Simulation summary

crystal & space group & system & functional & remark & result & experiment \\
\hline
sillimanite (Al2SiO5) & Pnma & Pt substituting for Al (6-fold site), 1 in 8 & TASK & - & net μ$_{spin}$ per cell 0.999 μ_B; largest single-site spin moment (m$_{max}$) 0.700 μ_B & - \\
Hf$_2$TaS$_5$Te & P3m1 & V$_{S}$ (q = 0) defect (site 4 of 5), 36-atom cell & rVV10 & - & density of electronic states g(E) within roughly 0.4 eV on either side of the Fermi level 0.485 states/eV per atom & - \\
La$_8$P$_3$Se$_5$ & R$\bar{3}$m & P$_{Se}$ (q = 0) defect (site 3 of 3), 32-atom cell & SCAN+rVV10 & - & density of electronic states g(E) within roughly 0.4 eV on either side of the Fermi level 0.397 states/eV per atom & - \\
Ti$_4$Pd & I4/mmm & W$_{Ti}$ defect (next to 1 Pd and 13 Ti), 1 in 20 & r2SCAN & - & energy of substitution -0.36 eV & - \\
Ag$_2$GeS$_3$(010) surface & P2$_1$/c & 9.7 Å film & r2SCAN & - & calculated energy band gap 1.83 eV & bulk Ag2GeS3 (Cmc21): band gap 1.98 eV (optical absorption edge) \\
α-cobalt metal & P6$_3$/mmc & - & PBEsol & - & largest single-site spin moment (m$_{max}$) 1.639 μ_B & ordered moment 1.72 μB (for Co, 0 K, neutron diffraction) \\
magnesium indium selenide (MgIn$_2$Se$_4$) & Fd$\bar{3}$m & In$_{Mg}$ (q = 0) defect, 28-atom cell, from the pure elements & PET-MAD-S 1.6+D3(BJ) (machine-learned potential) & - & energy of formation 1.74 eV & - \\
CuInTe2 & I-42d & Cd substituting for Cu, 1 in 8 & r²SCAN+D3(BJ)-ATM & - & energy of substitution 0.32 eV & - \\
Ni$_4$Hg$_3$Ge & Fmmm & - & PET-OMat-S (machine-learned potential) & - & V/N 15.0 Å³ per atom & - \\
LaIr$_2$Ga$_2$ & P4/nmm & - & r2SCAN & - & formation enthalpy -0.85 eV/atom & - \\
RuSn$_2$ & I4/mcm & In$_{Ru}$ defect, 1 in 8 & SOGGA11 & - & density of electronic states g(E) within roughly 0.4 eV on either side of the Fermi level 0.482 states/eV per atom & - \\
Sc$_2$PtSn & - & (110) thin film, about 9 Å thick (on the ordered crystal's own axes) & WC & - & calculated energy band gap 0.00 eV & - \\
D0c Pt$_3$Al & - & As$_{Al}$ defect, 1 in 8 & HSE06 & - & density of electronic states g(E) within roughly 0.4 eV on either side of the Fermi level 0.376 states/eV per atom & - \\
La$_3$Pt$_2$NiZnSn$_2$(010) surface & Amm2 & 6.5 Å film & r2SCAN & - & mean NN distance 2.753 angstrom; film thickness measured between the outermost atomic centers 4.907 angstrom; shortest interatomic contact 2.615 angstrom & - \\
NiTeO & P4/nmm & Pd substituting for Ni, 1 in 8 & PBEsol & - & energy of substitution 0.61 eV & - \\
CaSnO3 & R-3 & Gd substituting for Ca, 25% Gd & PBEsol+U & doubtful & net μ$_{spin}$ per cell 7.077 μ_B; largest single-site spin moment (m$_{max}$) 6.855 μ_B & - \\
TaMo$_3$S$_7$Se & P3m1 & P$_{Se}$ defect, 1 in 4 & rVV10 & - & energy of substitution 1.16 eV & - \\
Mn$_6$FePt & P4/mmm & Cr$_{Mn}$ defect (next to 2 Fe, 8 Mn and 2 Pt), 1 in 24 & PBEsol & doubtful: the cells may be in different spin or electronic states, so their differences needn't come from the stated change & density of electronic states g(E) within roughly 0.4 eV on either side of the Fermi level 1.020 states/eV per atom; degree of spin polarisation around E$_F$ -1.94 %; net μ$_{spin}$ per cell 7.41 μ_B; largest single-site spin moment (m$_{max}$) 2.199 μ_B & - \\
VPt$_7$(100) surface & I4/mmm & 5.8 Å film & HSE06 & - & magnetic moment 0.04 μB/atom & - \\
Ca2HfBiO6 & C2/m & - & LDA & doubtful: the average over energy may be far from the value at the Fermi level itself, and can even change the other way & density of electronic states g(E) within roughly 0.4 eV on either side of the Fermi level 0.215 states/eV per atom & - \\
Na$_3$WO$_3$F$_3$ & R3 & W$_{Na}$ (q = 0) defect (site 3 of 3), 30-atom cell & r2SCAN & - & average nearest-neighbor outward relaxation at the defect site -0.250 angstrom; maximum displacement of a host atom from its unrelaxed position 1.010 angstrom & - \\
AgAl & P2$_1$/m & - & r2SCAN & - & unit cell dimension a 6.662 angstrom; b-axis length 3.011 angstrom; lattice constant c 6.738 angstrom; crystal density 6.652 g/cm³; mean NN distance 2.683 angstrom; interaxial angle β in the conventional cell 95.08 deg & - \\
Na$_4$InBr$_5$(100) surface & I4/m & 14.4 Å film & N12 & doubtful: it includes the strain energy of another functional's geometry & surface energy σ 0.12 J/m^2 & - \\
Au$_2$Ag$_7$Ga$_2$(010) surface & C2/m & 12.0 Å film & vdW-DF-C09 & - & density of electronic states g(E) within roughly 0.2 eV on either side of the Fermi level 0.333 states/eV per atom & - \\
Sc$_5$Ru$_4$Au & P4/mmm & - & PET-MAD-S 1.6 (machine-learned potential) & - & lowest zone-center optical phonon frequency (negative if imaginary) 45.31 1/cm & - \\
Fe$_2$Co$_2$PtNi$_3$ & Pmm2 & O$_{i}$ (q = 0) defect, 32-atom cell & vdW-DF-C09 & - & density of electronic states g(E) within roughly 0.4 eV on either side of the Fermi level 0.905 states/eV per atom; degree of spin polarisation around E$_F$ -44.20 %; net μ$_{spin}$ per cell 44.82 μ_B; largest single-site spin moment (m$_{max}$) 2.837 μ_B & - \\
SrHOBr(010) surface & C2/m & 8.5 Å film & HSE06 & - & IP 6.89 eV & - \\
F6 Na1 Rb2 Rh1(110) slab & No. 225 & 6.0 Å thin film & LDA & - & CBM depth below vacuum 3.10 eV & - \\
antiperovskite La3InN & Pm-3m & neutral La vacancy, 40-atom cell, from the pure elements & PET-OMat-S (machine-learned potential) & - & energy of formation 1.92 eV & - \\
V$_5$RhSi$_2$ & P$\bar{4}$m2 & Vac$_{V}$ (q = 0) defect (site 1 of 2), 32-atom cell, from the pure elements & HSE06 & doubtful: it includes the strain energy of another functional's geometry & energy of formation 2.74 eV & - \\
Y$_2$PtNiC & P4/mmm & V$_{Ni}$ (q = 0) defect, 30-atom cell & r2SCAN & - & average nearest-neighbor outward relaxation at the defect site 0.056 angstrom; maximum displacement of a host atom from its unrelaxed position 0.067 angstrom & - \\
Ti$_5$Se$_8$ & C2/m & - & HSE06 & - & density of electronic states g(E) within roughly 0.4 eV on either side of the Fermi level 0.435 states/eV per atom & - \\